Calculated properties

With r2SCAN meta-GGA, we obtain for LiMgGaH<sub>6</sub> (space group C2) a cell volume per atom of 10.5 Å3/atom. With HSEsol, we obtain for Na<sub>2</sub>CdSiS<sub>4</sub> (space group I-4) a cell volume per atom of 23.7 Å3/atom. Calculations on U<sub>4</sub>Rh<sub>7</sub>Sb<sub>6</sub> (space group Im-3m) with GGA-PBE yield a cell volume per atom of 20.3 Å3/atom. Calculations on RuB<sub>2</sub> (space group Pmmn) with r²SCAN+rVV10 yield a cell volume per atom of 8.9 Å3/atom. Measurements on it find a volume of 8.97 Å³/atom (diffraction). With r2SCAN meta-GGA, we obtain for Fe<sub>3</sub>Rh<sub>7</sub> (space group Cmmm) a cell volume per atom of 13.4 Å3/atom. With r2SCAN meta-GGA, we obtain for RbNbS2 (space group P63/mmc) a cell volume per atom of 21.2 Å3/atom. With r²SCAN+U, we obtain for ScVO<sub>3</sub> (space group Pnma) a cell volume per atom of 10.3 Å3/atom. With r²SCAN+U+rVV10, we obtain for V<sub>4</sub>O<sub>3</sub>F<sub>2</sub> (space group P-3m1) a cell volume per atom of 10.7 Å3/atom. With r2SCAN meta-GGA, we obtain for Rb<sub>2</sub>C<sub>2</sub>O<sub>5</sub> (space group P2<sub>1</sub>) a cell volume per atom of 15.8 Å3/atom. With r²SCAN+rVV10, we obtain for Rb<sub>2</sub>CuSb (space group Cmcm) a cell volume per atom of 35.2 Å3/atom. Calculations on CsRbMnF<sub>6</sub> (space group F-43m) with r²SCAN+U yield a cell volume per atom of 18.6 Å3/atom. Calculations on rhombohedral FeF<sub>3</sub> with HSE06 hybrid DFT yield a cell volume per atom of 13.9 Å3/atom. As measured, it has a volume of 12.98 Å³/atom (diffraction).